DFT results

| crystal | symmetry | system | method | V/N [Å3/atom] | experiment |
|---|---|---|---|---|---|
| tetragonal Ti2Ta7Ir11 | No. 123 | - | DFT (PBE) | 16 | - |
| rhodochrosite (MnCO3) | R-3c | - | DFT (PBE) | 11 | volume = 10.32 Å³/atom (diffraction) |
| Li4H(NH2)3 | Pmm2 | - | hybrid DFT (HSE06) | 9 | - |
| MnNbBr6 | C2 | - | r2SCAN+U+rVV10 | 29 | - |
| monoclinic FeNiSi2 | No. 4 | NM calculation | DFT (r2SCAN) | 11 | - |
| trigonal Ba3(CN2)2Te | No. 164 | - | DFT (r2SCAN) | 25 | - |
| tetragonal Rb3PO4 | No. 121 | - | DFT (r2SCAN) | 20 | - |
| orthorhombic TaAu2 | No. 71 | - | DFT (r2SCAN) | 17 | - |
| hexagonal Mg2Ni | No. 180 | NM calculation | DFT (r2SCAN) | 17 | Mg2Ni (P6222): volume = 17.17 Å³/atom (diffraction) |
| Y2Cu2O5 | Pna21 | - | DFT (r2SCAN) | 13 | volume = 13.14 Å³/atom (diffraction) |
| TiNbS2 | P-3m1 | - | DFT (PBE) | 15 | - |
| tetragonal Pt2ZnAl | No. 123 | - | DFT (r2SCAN) | 14 | - |
| KAlH4 | Pnma | - | DFT (r2SCAN) | 15 | volume = 16.02 Å³/atom (diffraction) |
| CaFe2Se4 | Cccm | - | DFT (r2SCAN) | 24 | - |
| trigonal CrNiP8 | No. 163 | - | DFT (PBE) | 14 | - |
| triclinic K5Ti3O8 | No. 2 | - | r2SCAN+rVV10 | 18 | - |
| monoclinic BaSrI4 | No. 10 | - | HSEsol | 50 | - |
| Heusler Fe2VSi | - | - | DFT (PBE) | 11 | volume = 11.15 Å³/atom (diffraction) |
| Zr6SiSb2 | P-62m | - | DFT (PBE) | 22 | - |
| KBOS | Cmc21 | - | r2SCAN+rVV10 | 20 | - |
| monoclinic Li4BO2I3 | No. 5 | - | DFT (PBE) | 25 | - |
| tetragonal BaIn2Te4 | No. 97 | - | HSEsol | 37 | - |
| rhombohedral Al3Cr3P2Te6 | No. 166 | - | DFT (r2SCAN) | 24 | - |
| monoclinic ThTi2N4 | No. 4 | - | DFT (r2SCAN) | 13 | - |